Formula  Space group  Functional  Remark  Result  expt.
ZnGeN2  R-3m  DFT (LDA)  doubtful  mean electronic relative permittivity 8.366; long-wavelength refractive index (mean over directions) 2.892  ZnGeN2 (alloy, P63mc): refractive index = 2.35 (film, at 632.8 nm, rutile prism coupling)
GeHfNi  No. 216  DFT (PBEsol)  doubtful  mean electronic relative permittivity 19.66; mean lattice thermal conductivity at 300 K 19.32 W/(m K); mean lattice thermal conductivity at 300 K with a single isotope of each element 20.12 W/(m K); long-wavelength refractive index (mean over directions) 4.434  -